We ran HSE06, corrected for spin-orbit coupling on rock-salt lead telluride and found that its computed band gap is 0.2 eV. In the lab, it shows a band gap of 0.19 eV (rock salt, 4 K, earlier experiment).
We ran vdW-DF3-opt2 on Zn3P2S8 in P-4n2 and found that its computed band gap is 2.2 eV. When Zn3P2S8 (P-4n2) is measured, the band gap is 3.12 eV (optical).
We ran HSE06+D3 on orthorhombic germanium monosulfide (remark: D3 may have made this false) and found that its computed band gap is 1.8 eV. In experiments on it, the band gap is 1.65 eV (orthorhombic, direct).
When B1 barium sulfide (on the r2SCAN+rVV10 structure) is calculated with QSGW with the vertex, the computed band gap is 4.0 eV. In experiments on it, the band gap is 4.0 eV.
When LuLa3Se6 in Pnnm is calculated with SCAN, the computed band gap is 0.8 eV. Experimentally, LuLa3Se6 (Pnnm) has a band gap of 1.26 eV (powder, diffuse reflectance).
We ran HISS on KPb2Cl5 in P21/c (on the r2SCAN+rVV10 structure) (remark: it relaxed far from the starting structure) and found that its computed band gap is 5.0 eV. As measured, it has a band gap of 4.79 eV (monoclinic).
We ran G₀W₀@r2SCAN on monazite-type strontium selenate (on the r2SCAN structure) and found that its computed band gap is 7.4 eV.
When carobbiite (potassium fluoride) (on the r2SCAN structure) is calculated with HISS, the computed band gap is 9.4 eV. In the lab, it shows a band gap of 10.7 eV (rocksalt).
We ran G₀W₀@PBE on IrS2 (iridium disulfide) in Pnma (on the r2SCAN structure) and found that its computed band gap is 1.0 eV. Measurements on it find an optical gap of 0.9 eV (298 K).
When tetragonal PWO (on the r2SCAN structure) is calculated with an optimally tuned hybrid with spin-orbit coupling, the computed band gap is 4.7 eV. In experiments on PbWO4 (I41/a), the band gap is 3.9 eV (scheelite).
When Cs2Hg3I8 in Cm is calculated with RPBE (remark: it relaxed far from the starting structure), the computed band gap is 2.0 eV.
When claudetite I (arsenic(III) oxide) is calculated with revPBE (remark: it relaxed far from the starting structure), the computed band gap is 4.4 eV. In experiments on it, the band gap is 4.0 eV (monoclinic).
When Pb4FeSb6S14 in P21/c is calculated with B3LYP (remark: it relaxed far from the starting structure), the computed band gap is 2.6 eV.
We ran r2SCAN+D4 on pyrochlore lanthanum hafnate and found that its computed band gap is 4.8 eV. When La2Hf2O7 (Fd-3m) is measured, the band gap is 5.6 eV (film, photoconductivity).
We ran revPBE+D3 on GdN (gadolinium nitride) in Fm-3m and found that its computed band gap is 0.0 eV. Experiment gives GdN (Fm-3m) a band gap of 0.95 eV (film, 95 nm, optical absorption).
We ran r2SCAN0 on cubic gadolinia (on the r2SCAN structure) and found that its computed band gap is 6.2 eV. When Gd2O3 (Ia-3) is measured, the band gap is 5.6 eV.